Computed values

| compound | symmetry | method | V/N [Å³/atom] | measured |
|---|---|---|---|---|
| Ag1 As1 S2 | Cmc21, #36 | r2SCAN+rVV10 | 21.6 | Ag1 As1 S2 (R-3): volume 21.44 Å³/atom (diffraction) |